First-principles data

MS-B86bl predicts that Nb3Au2 (space group I4/mmm) has a density of states within about 0.2 eV of the Fermi level of 0.668 states/eV per atom. PBEsol+DMFT gives NiZrGeAs (space group P4/nmm) (+1.5% shear strain between [110] and [001]) a largest lasting moment of a d shell in the paramagnet of 0.141 μB, a largest instantaneous moment of a d shell of 0.978 μB and a mass enhancement of the quasiparticles of 1.246. r2SCAN meta-GGA gives HfSiC2 (space group P63mc) a hole mass (harmonic mean over directions) of 0.502 m_e. DFT-LDA gives Sn3PbO8 (space group Pm) (+2% biaxial strain in the (001) plane) a computed smallest direct gap of 0.538 eV. DFT (PBEsol) gives Ta5C3Sb2 (space group R-3m) a volume of 14.5 Å³/atom. GLLB-SC predicts that FeSi2 (space group Cmce) has a computed band gap of 1.20 eV. In the lab, it shows a band gap of 0.85 eV (β, direct). HSEsol+SOC predicts that B8 AlAs (+2% uniaxial strain along [0001]) has a volume of 17.8 Å³/atom. In experiments on unstrained AlAs (F-43m), the volume is 22.67 Å³/atom (diffraction). DFT-LDA predicts that SrAuAs (space group P-6m2) (+2.4% biaxial strain in the (0001) plane) has a density of states within about 0.2 eV of the Fermi level of 0.049 states/eV per atom, an energy relative to the unstrained cell of 16.57 meV/atom and a mean in-plane stress, positive in tension of 4.677 GPa. HSE06 hybrid DFT predicts that La4Ni3PtO10 (space group P-1) has a formation energy of -2.47 eV/atom. DFT (PBEsol) gives BaPb2Te3 (space group P-3m1) (-1% biaxial strain in the (0001) plane) an onset of strong absorption (10 per μm) of 1.803 eV, a reflectance at 589 nm of 52.42 %, a refractive index at 589 nm of 5.850, an extinction coefficient at 589 nm of 1.503, a refractive index at 193 nm of 1.327 and an extinction coefficient at 193 nm of 1.345. PBEsol+D3(BJ)+U predicts that SrZnGe2O6 (space group R-3) has a mean electron effective mass of 0.38 m_e. HSE06 hybrid DFT gives Cu9In2Ge (space group I4/mmm) (I4/mmm order with 67% unlike pairs) (remark: doubtful) a density of states within about 0.4 eV of the Fermi level of 0.214 states/eV per atom.